Computed values

TaC (space group P63/mmc, No. 194), compare: structure / PBE against the same structure / ΔE_PBE relative to the trial's reported lower-energy structure 52 meV atom⁻¹
Sr2VWO6 (space group I4/m) / r2SCAN+U / calculated energy gap 0.98 eV
CoGaAl2O6 (space group R3), no spin / r2SCAN+U / calculated density 5.27 g/cm^3
MgCoZn (space group Imma, No. 74) / r2SCAN meta-GGA / magnetic moment per atom 0.00 μ_B/atom
NaNi2GeO6 (space group P1, No. 1) / r2SCAN+rVV10 (remark: the magnetic order is undecided) / maximum magnetic moment on an individual atom 0.80 Bohr magnetons / volume magnetization μ0M 0.00 T / min(E_non-FM) − EFM -1 meV per magnetic atom
LuAgCu4S4 (space group Pc) / HSE06 hybrid DFT / calculated minimum vertical gap between the valence and conduction bands 2.10 eV / calculated density 6.17 g/cm^3 / energy above the convex hull of competing phases 49 meV atom⁻¹
Ni(NH3)2I2 (space group C2/m) / r2SCAN+rVV10 / calculated minimum vertical gap between the valence and conduction bands 1.42 eV
BaC2O5 (space group C2/c, No. 15) / HSE06 hybrid DFT / calculated minimum vertical gap between the valence and conduction bands 6.81 eV
Cr2P2O7 (space group C2/m) / r2SCAN+rVV10 / calculated density 3.64 g/cm^3 / energy above the convex hull of competing phases 107 meV atom⁻¹ / cohesive energy per atom 5.42 eV atom⁻¹
Tl2HfF6 (space group P-62m, No. 189) / HSE06 hybrid DFT / calculated energy gap 3.90 eV
CrTiOCl7 (space group Fmm2, No. 42) / DFT (PBE) / magnetic moment per atom 0.10 μ_B/atom
NaMn6Ge6 (space group P6/mmm, No. 191) / DFT (PBE) / maximum magnetic moment on an individual atom 2.20 Bohr magnetons / volume magnetization μ0M 0.80 T / unsigned degree of spin polarisation at EF 30 % / min(E_non-FM) − EFM 17.5 meV per magnetic atom
AlBO3 (space group Pbca) / r2SCAN meta-GGA / magnetic moment per atom 0.00 μ_B/atom
K2BaSn4 (space group I4/mcm, No. 140) / DFT (PBE) / magnetic moment per atom 0.00 μ_B/atom
Rh3B (space group Cmcm) / r2SCAN meta-GGA / E_f -0.22 eV atom⁻¹
Zr5TaC3 (space group P31m, No. 157) / r2SCAN meta-GGA / E_f -0.66 eV atom⁻¹
Tl2GeS3 (space group P-1) / r2SCAN, on the structure from HSEsol, of the electrons alone, at long wavelengths / r2SCAN refractive index 2.588 / birefringence calculated with r²SCAN 0.243
NaBeAs (space group P63/mmc) / HSEsol / atomic volume 18.4 Å3/atom; vs measured: volume 18.85 Å³/atom (diffraction)
TiBr3 (space group R-3c) / r2SCAN+rVV10 / atomic volume 26.2 Å3/atom; vs measured: TiBr3 (R-3): volume 28.21 Å³/atom (diffraction)
AgC (space group P-6m2, No. 187) / r2SCAN meta-GGA / magnetic moment per atom 0.00 μ_B/atom
Na6Mn5Te8 (space group Cm, No. 8) / r2SCAN meta-GGA / calculated density 4.17 g/cm^3 / energy above the convex hull of competing phases 30 meV atom⁻¹ / cohesive energy per atom 3.00 eV atom⁻¹
MgTiN2 (space group R-3m, No. 166), ion: Mg, by: vacancy / the learned potential PET-MAD (on structures that it relaxed and DFT didn't) / Mg vacancy migration barrier from a machine-learned potential 2.40 eV
Ni2Ga2O5 (space group C2/m, No. 12) / r2SCAN meta-GGA / calculated minimum vertical gap between the valence and conduction bands 1.57 eV
YTiSeS (space group P63mc, No. 186) / DFT (PBE) / E_f -1.53 eV atom⁻¹